1. CrMnO3 in R-3: MACE-MPA-0 (machine-learned potential) second-order elastic constant C11 103.2 GPa, second-order elastic constant C12 299.3 GPa, second-order elastic constant C13 101.6 GPa, second-order elastic constant C33 227.5 GPa, second-order elastic constant C44 -303.0 GPa
2. Cd4SSe3 in P3m1: MS2 (remark: doubtful: it includes the strain energy of another functional's geometry) E_f -0.59 eV per atom
3. ferroelectric orthorhombic zirconium oxide: mBJ theoretical lowest direct bandgap 4.945 eV; vs expt.: ZrO2 (monoclinic, P21/c): smallest direct gap 5.3 eV (electron energy loss spectroscopy)
4. ReMoO6 in P4mm, +1% uniaxial strain along [100]: GGA-PBEsol volume per atom 13.5 Å^3/atom
5. Pb3CdSe2Te2 in R3m, +1.5% shear strain between [11-20] and [1-100]: GGA-PBEsol hole conductivity effective mass (directional harmonic mean) 0.273 m₀, ΔE vs. the undeformed cell 0.415 meV atom⁻¹, shearing stress (τ) 0.304 GPa
6. Zn4SSe2Te in Fmm2: PET-OMat-S (machine-learned potential) volume per atom 24.1 Å^3/atom
7. yttrium oxytungstate in Ccce: PET-OMAD-S (machine-learned potential) volume per atom 12.6 Å^3/atom; vs expt.: Y2WO6 (P212121): volume 13.01 Å³/atom (diffraction)
8. tantalum(V) oxide in Cmmm, -1% biaxial strain in the (010) plane: HSE06@PBE theoretical lowest direct bandgap 4.704 eV; vs expt.: unstrained Ta2O5 (Amm2): band gap 4.0 eV (powder, diffuse reflectance)